Calculated properties

formula & space group & case & measured & theory & remark & highest phonon wavenumber at q = 0 (without LO–TO splitting) [1/cm] \\
\hline
ZrGe4SiN8 & R3m & - & - & GGA-PBEsol & without LO-TO splitting & 940 \\
Ag$_{3}$Zn & Pm-3m & cell parameters taken from Pt$_{3}$Zn & - & GGA-PBEsol & without LO-TO splitting & 224 \\
Ge$_{2}$Si & I-4m2 & -1% (001) biaxial strain & - & DFT-LDA & without LO-TO splitting & 409 \\
In$_{2}$AsAlN$_{4}$ & I-4 & - & - & MACE-MPA-0 (machine-learned potential) & without LO-TO splitting & 568 \\
Ti$_{3}$NbSi$_{4}$ & Pmmm & - & - & PET-OMAD-S (machine-learned potential) & without LO-TO splitting & 389 \\
YCoCu & Imma & - & - & MACE-MPA-0 (machine-learned potential) & without LO-TO splitting & 230 \\
rock-salt NaBr & Fm-3m & at 8 GPa & NaBr (Fm-3m): highest zone-centre phonon 135 cm⁻¹ (film, far-infrared transmission) & GGA-PBE & without LO-TO splitting & 209 \\
ZrSi$_{4}$C$_{5}$ & Imm2 & - & - & PET-MAD-S 1.6 (machine-learned potential) & without LO-TO splitting & 894 \\
YInN$_{2}$ & R-3m & cell parameters taken from ScInN$_{2}$ & - & GGA-PBEsol & without LO-TO splitting & 636 \\
cubic CsCdCl$_{3}$ & - & - & - & GGA-PBEsol & without LO-TO splitting & 235 \\
cubic Ba$_{2}$BiTaO$_{6}$ & Fm-3m & ε_[001] = -1.5%, uniaxial & - & PET-MAD-S 1.6+D3(BJ) (machine-learned potential) & without LO-TO splitting & 802 \\
ZnAl2Se4 & I-4 & - & - & GGA-PBE & without LO-TO splitting & 361 \\
ZrTa$_{5}$C$_{6}$ & P-3m1 & - & - & PET-OMAD-S (machine-learned potential) & without LO-TO splitting & 700 \\
ZrPtSe4 & P2/c & +0.5% biaxial strain in the (100) plane & - & PET-MAD-S 1.6+D3(BJ) (machine-learned potential) & without LO-TO splitting & 243 \\
ordered Si$_{0.5}$Ge$_{0.5}$ & I-4m2 & - & Si0.5Ge0.5 (diamond-type random alloy, Fd-3m): highest zone-centre phonon 490 cm⁻¹ (film, 300 K, Raman scattering) & GGA-PBEsol & without LO-TO splitting & 471 \\
PdCdP$_{4}$ & Pc & - & - & PET-MAD-S 1.6 (machine-learned potential) & without LO-TO splitting & 456 \\